Task: estimate the r2SCAN result for BaMgTe₂O₆ (#205).
Answer: volume 18 Å³/atom

Task: estimate the r2SCAN result for Al₄Ru₃Fe₃Si₆ (#118).
Answer: volume 13 Å³/atom

Task: estimate the r²SCAN+rVV10 result for LiSrGaAl2N4 (P42/m).
Answer: volume 12 Å³/atom

Q: What does r2SCAN give for Sr₂NO₆H₃ (#189)?
A: The volume is 11 Å³/atom.
Experiment gives it a volume of 11.20 Å³/atom (293 K, diffraction).

Task: estimate the r2SCAN result for Si₃PON₅ (#1).
Answer: volume 12 Å³/atom

Q: What does r2SCAN give for Y5Ge2O12 (C2/m)?
A: The volume is 13 Å³/atom.

Q: What does HSE06 give for Th₂BiLaO₄ (#123)?
A: The volume is 19 Å³/atom.

Q: What does r2SCAN give for Al₃BeAs₃Te (#160)?
A: The volume is 23 Å³/atom.

Q: What does r2SCAN give for Nb₂GaScO₈ (#8)?
A: The volume is 13 Å³/atom.

Q: What does r²SCAN+D4 give for Li2Ag4Te3 (P21/c)?
A: The volume is 22 Å³/atom.

Task: estimate the r²SCAN+rVV10 result for W₆ThTe₈ (#148).
Answer: volume 25 Å³/atom

Task: estimate the r2SCAN result for Pb2CdS3 (P-3m1).
Answer: volume 24 Å³/atom